{"compound": "mercury zinc sulfide (HgZn2S3)", "space_group": "P3m1", "system": "(11-20)-oriented surface, d_slab = 3.9 Å", "method": "DFT-PBEsol", "calculated smallest direct gap [eV]": 2.087}
{"compound": "Pb2STe", "space_group": "R3m", "method": "HISS", "calculated smallest direct gap [eV]": 2.026}
{"compound": "Ag2In2GeO6", "space_group": "C2/m", "method": "DFT-HSE06", "calculated smallest direct gap [eV]": 2.086}
{"compound": "cubic dicalcium stannide", "measured": "Ca2Sn (Pnma): band gap 0.9 eV (298 K, from conductivity slope or optical absorption edge, not stated which)", "method": "DFT-r2SCAN", "calculated smallest direct gap [eV]": 0.976}
{"compound": "ordered CdSe0.6Te0.4", "space_group": "I-4m2", "system": "(1 0 0)-oriented surface, d_slab = 6.6 Å", "measured": "CdSe0.6Te0.4 (hexagonal, P63mc): band gap 1.55 eV (film, optical absorption)", "method": "DFT-r2SCAN", "calculated smallest direct gap [eV]": 1.634}
{"compound": "K2NiF6", "space_group": "Fm-3m", "method": "HISS", "calculated smallest direct gap [eV]": 5.619}
{"compound": "antipolar orthorhombic zirconium(IV) oxide", "system": "(0 1 0)-oriented surface, d_slab = 15.1 Å", "measured": "bulk ZrO2 (monoclinic, P21/c): smallest direct gap 5.3 eV (electron energy loss spectroscopy)", "method": "DFT-HSE06", "calculated smallest direct gap [eV]": 5.248}
{"compound": "diamond (carbon)", "system": "(1 1 1)-oriented surface, hydrogen-terminated film, 10.3 Å thick", "measured": "bulk C (diamond, Fd-3m): smallest direct gap 7.12 eV (single crystal, 133 K, reflectance)", "method": "SCC-DFTB+LJ (tight binding)", "calculated smallest direct gap [eV]": 7.276}
{"compound": "MgTiN2", "space_group": "R-3m", "system": "(11-20) surface, 10.5 Å film", "method": "HISS", "calculated smallest direct gap [eV]": 2.135}
{"compound": "Ga3Al2N2Sb3", "space_group": "Cm", "system": "(0 1 0)-oriented surface, d_slab = 3.8 Å", "method": "DFT-HSE06", "calculated smallest direct gap [eV]": 2.253}
{"compound": "ordered AlP0.5As0.5", "space_group": "Pca21", "system": "(1 0 0)-oriented surface, d_slab = 13.6 Å", "method": "sX-LDA", "calculated smallest direct gap [eV]": 1.714}
{"compound": "ordered Cd0.5Zn0.5Te", "space_group": "Pmc21", "method": "HSE12", "calculated smallest direct gap [eV]": 2.058}
{"compound": "ordered Cd0.6Zn0.4Te", "space_group": "I-4m2", "system": "(1 0 0)-oriented surface, d_slab = 4.5 Å", "measured": "Cd0.6Zn0.4Te (alloy, F-43m): band gap 1.84 eV (film, 4.5 K, exciton photoluminescence plus binding energy)", "method": "DFT-HSE06", "calculated smallest direct gap [eV]": 2.807}
{"compound": "Ba4GeBr4", "space_group": "C2/m", "system": "(0 0 1)-oriented surface, d_slab = 10.0 Å", "method": "DFT-HSE06", "calculated smallest direct gap [eV]": 1.084}
{"compound": "copper cadmium aluminum telluride (CuCdAlTe3)", "space_group": "Cm", "method": "DFT-HSE06", "calculated smallest direct gap [eV]": 1.464}
{"compound": "Zn3S2Te", "space_group": "P3m1", "system": "(11-20)-oriented surface, d_slab = 4.0 Å", "method": "HISS", "calculated smallest direct gap [eV]": 4.105}